[r2SCAN+rVV10] Bi2PbO4 (P-1, No. 2): cell volume per atom = 18.9 Å³ per atom
[r2SCAN+rVV10] VNiCl6 (R-3, No. 148): cell volume per atom = 20.0 Å³ per atom
[r²SCAN] lithium niobite (P63/mmc, No. 194): cell volume per atom = 9.7 Å³ per atom; vs expt.: volume 9.66 Å³/atom (diffraction)
[r2SCAN+rVV10] RbAuBr3 (C2/m): cell volume per atom = 32.5 Å³ per atom; vs expt.: volume 33.93 Å³/atom (diffraction)
[r²SCAN] Ni2CaAs2 (P4/nmm, No. 129): cell volume per atom = 16.2 Å³ per atom
[r²SCAN] Cu2Rh (I4/mmm, No. 139): cell volume per atom = 12.4 Å³ per atom
[r2SCAN+rVV10] rubidium fluoride (Amm2, No. 38): cell volume per atom = 19.5 Å³ per atom; vs expt.: RbF (Fm-3m): volume 22.43 Å³/atom (diffraction)
[r2SCAN+rVV10] barium carbide (C2/c, No. 15): cell volume per atom = 22.9 Å³ per atom
[r²SCAN] Fe2Li2OSe3 (C2, No. 5): cell volume per atom = 19.2 Å³ per atom
[r²SCAN] Re2Er3Si3 (P63/mcm, No. 193): cell volume per atom = 17.8 Å³ per atom
[r2SCANh] Sn2AlLiP4 (I-4, No. 82): cell volume per atom = 22.8 Å³ per atom
[PBE] cubic antiperovskite Li3HS: cell volume per atom = 11.0 Å³ per atom